Calculated properties

Ni₅Mn in Amm2
functional: PBEsol
density of states N(E) averaged over approximately EF ± 0.4 eV: 1.442 states/eV per atom
spin polarization near EF: -19.31 %
largest local spin magnetic moment μ_spin: 2.582 μ_B

ZnCaP in C2/m
functional: PBEsol
hole effective mass (harmonic mean over directions): 1.102 m_0
Hill shear modulus: 31.65 GPa
VRH-averaged elastic modulus E: 81.39 GPa
median of the optical transition energies: 3.242 eV
Poisson's ratio (Voigt–Reuss–Hill average): 0.286
polycrystalline P-wave velocity: 5.358 km s⁻¹

Ca2Mg4Se3S3 in P2/m, 1 + 1 superlattice
functional: HSE06
mean S–neighbor distance (6 nearest neighbors): 2.749 Å
mean Se–neighbor distance (6 nearest neighbors): 2.750 Å

Pt₂TiSe₃S₃ in R3̄, 2/2 SL
functional: HSE06+D3
theoretical density: 6.808 g/cm³
avg. NN distance rNN: 2.415 Å
a-axis length: 6.119 Å
cell length c: 34.80 Å
mean Se–neighbor distance (3 nearest neighbors): 2.519 Å
mean S–neighbor distance (3 nearest neighbors): 2.396 Å

cubic titanium disulphide in Fd3̄m
functional: PBEsol
mean atomic volume: 18.6 Å³/atom
experiment: TiS2 (C2/m): volume 39.12 Å³/atom (diffraction)

TaBaO₃ in Pm3̄m
functional: rSCAN
calculated electronic band gap: 0.00 eV

LaKF4 in P4/mmm
functional: PBEsol
formation enthalpy: -3.75 eV atom⁻¹

Ni₂Au₂Co in I4mm
functional: HSE06
density of states N(E) averaged over approximately EF ± 0.4 eV: 0.242 states/eV per atom
spin polarization near EF: -22.43 %
largest local spin magnetic moment μ_spin: 1.909 μ_B

B2 VRu in Pm-3m
functional: r2SCAN
formation enthalpy: -0.29 eV atom⁻¹

tin antimonide in Pmna, 4/4 SL
functional: PBEsol
mean atomic volume: 27.6 Å³/atom
experiment: SnSb (Fm-3m): volume 28.79 Å³/atom (diffraction)

tungsten tetraboride in Immm
functional: r2SCAN
mean atomic volume: 8.5 Å³/atom
experiment: WB4 (P63/mmc): volume 7.42 Å³/atom (diffraction)

Sc₃AsS₂ in Immm
functional: r2SCAN
mean atomic volume: 18.7 Å³/atom